AlBN2 (P-4m2), +2% biaxial strain in the (110) plane | DFT-PBEsol | isotropic Poisson ratio (VRH) 0.216 | polycrystalline longitudinal elastic wave velocity v_l 11.98 km/s | polycrystalline shear wave velocity 7.210 km/s | Debye temperature derived from elastic moduli 1176 K
rock salt LiCl, at 2.5 GPa | DFT-PBE | isotropic Poisson ratio (VRH) 0.244 | polycrystalline longitudinal elastic wave velocity v_l 5.903 km/s | polycrystalline shear wave velocity 3.434 km/s | Debye temperature derived from elastic moduli 450.6 K [lab value: LiCl (Fm-3m) at ambient pressure: Debye temperature 422 K (calorimetric, limit T to 0 K); LiCl (rock salt, Fm-3m) at ambient pressure: Poisson's ratio 0.248 (295 K, Hill average of measured single-crystal constants, ultrasonic pulse), longitudinal speed of sound 5.273 km/s (295 K, Hill average of measured single-crystal constants, ultrasonic pulse), transverse speed of sound 3.052 km/s (295 K, Hill average of single-crystal constants, ultrasonic pulse)]
rock-salt SrO (Fm-3m) | DFT-PBEsol | isotropic Poisson ratio (VRH) 0.238 | polycrystalline longitudinal elastic wave velocity v_l 5.835 km/s | polycrystalline shear wave velocity 3.420 km/s | Debye temperature derived from elastic moduli 439.7 K [lab value: Poisson's ratio 0.212 (rock salt, single crystal, 300 K, Hill average from single-crystal constants, ultrasonic pulse), longitudinal speed of sound 5.674 km/s (rock salt, single crystal, 300 K, Hill average from single-crystal constants, ultrasonic pulse), transverse speed of sound 3.423 km/s (rock salt, single crystal, 298 K, Hill average from single-crystal constants, ultrasonic pulse), Debye temperature 438.5 K (rock salt, 296 K, from elastic constants, Hill average of single-crystal elastic constants, ultrasonic pulse)]
PtAl4 (I4/mmm) | DFT-r2SCAN | isotropic Poisson ratio (VRH) 0.294 | polycrystalline longitudinal elastic wave velocity v_l 5.454 km/s | polycrystalline shear wave velocity 2.946 km/s | Debye temperature derived from elastic moduli 393.5 K
B1 RbCl | DFT-PBEsol | isotropic Poisson ratio (VRH) 0.283 | polycrystalline longitudinal elastic wave velocity v_l 3.110 km/s | polycrystalline shear wave velocity 1.710 km/s | Debye temperature derived from elastic moduli 173.5 K [lab value: Poisson's ratio 0.3 (polycrystal, 298 K), longitudinal speed of sound 3.08 km/s (at 298 K), transverse speed of sound 1.62 km/s (B1, polycrystal), Debye temperature 157 K (NaCl type, diffraction, from X-ray Debye-Waller factors)]
antifluorite K2Se | DFT-PBEsol | isotropic Poisson ratio (VRH) 0.290 | polycrystalline longitudinal elastic wave velocity v_l 3.531 km/s | polycrystalline shear wave velocity 1.921 km/s | Debye temperature derived from elastic moduli 192.6 K
B2 RuAl (Pm-3m) | DFT-PBEsol | isotropic Poisson ratio (VRH) 0.276 | polycrystalline longitudinal elastic wave velocity v_l 6.826 km/s | polycrystalline shear wave velocity 3.796 km/s | Debye temperature derived from elastic moduli 532.8 K [lab value: Poisson's ratio 0.28 (polycrystal, experimental column of Table 8)]
antifluorite Na2O, at 7.5 GPa | DFT-PBEsol | isotropic Poisson ratio (VRH) 0.287 | polycrystalline longitudinal elastic wave velocity v_l 6.951 km/s | polycrystalline shear wave velocity 3.796 km/s | Debye temperature derived from elastic moduli 542.9 K